Formula & Space group & System & Method & Remark & Volume [Å³ per atom] & measured \\
\hline
NbIrTiAl & F$\bar{4}$3m & - & r²SCAN & not the ground state & 15.8 & - \\
Cs$_{6}$B$_{2}$SO$_{5}$ & Pm & - & MACE-MPA-0 (machine-learned potential) & - & 33.7 & - \\
indium orthotantalate (InTaO$_{4}$) & C2/m & uniaxial strain ∥ [010]: +1.5% & HSE & - & 14.3 & unstrained InTaO4 (P2/c): volume = 11.98 Å³/atom (diffraction) \\
ScHfIr$_{2}$ & C2/m & - & HSE & - & 16.9 & - \\
ordered RbNa$_{0.5}$Li$_{0.5}$Te & P$\bar{4}$m2 & - & PET-OMat-S (machine-learned potential) & - & 35.9 & - \\
YRh$_{2}$Sn & I4/mmm & - & r2SCAN+rVV10 & - & 17.8 & - \\
mercury(I) bromide (HgBr) & I4/mmm & - & PBEsol+D3(BJ) & - & 27.7 & volume = 30.00 Å³/atom (diffraction) \\
Al$_{3}$B$_{2}$As$_{5}$ & I$\bar{4}$m2 & - & r2SCAN+rVV10 & - & 18.8 & - \\
ZnInAlSeTe3 & P1 & - & optB88-vdW & - & 31.4 & - \\
zinc telluride (ZnTe) & P6$_{3}$/mmc & - & GGA-PBEsol & - & 22.8 & ZnTe (F-43m): volume = 28.22 Å³/atom (diffraction) \\
ZnSnP2 & P-4m2 & +0.8% biaxial strain in the (001) plane & GGA-PBEsol & - & 22.4 & - \\
caesium hexafluorohafnate (Cs$_{2}$HfF$_{6}$) & P$\bar{3}$m1 & - & r2SCAN-L & - & 19.2 & volume = 19.65 Å³/atom (diffraction) \\
Al$_{5}$NP$_{4}$ & Imm2 & - & r2SCAN+rVV10 & - & 18.0 & - \\
L21 ZrPd$_{2}$In & - & - & HSE & - & 17.8 & - \\
Sc$_{5}$YN$_{6}$ & P2/m & - & LDA & - & 11.4 & - \\
Ga$_{2}$S$_{2}$Te & Cc & uniaxial strain ∥ [100]: +3% & r2SCAN+SOC & - & 26.6 & - \\